Simulation summary

| Compound | Symmetry | Case | measured | Method | Result |
|---|---|---|---|---|---|
| CdZnSe2 | P3m1 | -3.6% biaxial strain in the (0001) plane | unstrained CdZnSe2 (alloy, F-43m): band gap 2.1 eV (experimental value quoted from Adachi's 2009 compilation) | GW (G0W0 from PBE) | calculated energy band gap 1.42 eV |
| AlNi2Mg | P4/mmm, no. 123 | - | - | HSE06 hybrid DFT | E_form -0.47 eV per atom |